First-principles data

Crystal, Space group, Case, Theory, Remark, Average volume per atom [Å3/atom], expt.
Sc₅GaN₆, "P4/mmm, #123", -, PBEsol, -, 11.0, -
WNiSi, "Amm2, #38", 12 GPa, PBEsol, -, 11.7, -
Mn₂CoO₃, "Immm, #71", -, PBEsol, -, 9.7, -
SrScC₄, "C2/m, #12", -, PET-OMat-S (machine-learned potential), -, 14.6, -
FePtPdNi, P2/m, +4.5% uniaxial strain along [100], PBEsol, -, 13.4, -
Pd2LiBi, Fm-3m, -, PBE, -, 17.7, -
double perovskite Ba₂NaReO₆, -, -, PBE, -, 14.8, volume = 14.18 Å³/atom (diffraction)
Cs₂SnI₆ double perovskite, -, (110)-plane biaxial strain: +1%, r2SCAN+D3(BJ)-ATM, -, 45.2, "unstrained Cs2SnI6 (Fm-3m): volume = 43.67 Å³/atom (293 K, diffraction)"
Re₆Co₂PbO₁₈, "R-3m, #166", -, PBE+U, -, 13.7, -
LaLuSe₃, "C2/m, #12", -, MACE-MPA-0 (machine-learned potential), doubtful: it relaxed to a cell whose proportions differ from the given one's by over 8%, 29.7, -
ZnSn₂GeO₄, "Cm, #8", 4 GPa, rev-vdW-DF2, -, 14.2, -
GeSi2N4, Pm, -, GFN1-xTB (tight binding), -, 11.8, -
NiIr, "Imma, #74", -, MACE-MPA-0 (machine-learned potential), -, 13.0, -
half-Heusler ScNiSb, -, -, PBEsol, -, 18.3, -
Cu₂ZnSnS₄, "I-42m, #121", -, PBE, -, 20.4, "Cu2ZnSnS4 (I-4): volume = 20.02 Å³/atom (293 K, diffraction)"
Sc₃InN₄, "C2/m, #12", C2/m atomic arrangement with 38% mixed pairs, PBEsol, -, 11.6, -
Pt₂Pd₂GeSi₃, "Pm, #6", 10 GPa, r2SCAN, -, 14.5, -
ZnNi₂O₄, "Fd-3m, #227", -, CHGNet 0.3.0 (machine-learned potential), -, 10.3, -
B1 ZrN, -, -, LAK, -, 12.4, volume = 11.99 Å³/atom (diffraction)
HfZrO₄, "P-4m2, #115", (001)-plane biaxial strain: -2%, PBEsol, -, 10.6, -
TaCrC2, R-3m, -, SevenNet-l3i5 (machine-learned potential), -, 9.9, -
B2 LaMg, Pm-3m, -, r2SCAN, -, 31.5, volume = 31.29 Å³/atom (diffraction)
LaAgO₂, "P6₃/mmc, #194", 5 GPa, BLYP, -, 19.5, -
Ca₂ZrTiO₆, "Fm-3m, #225", -, SevenNet-l3i5 (machine-learned potential), -, 13.0, -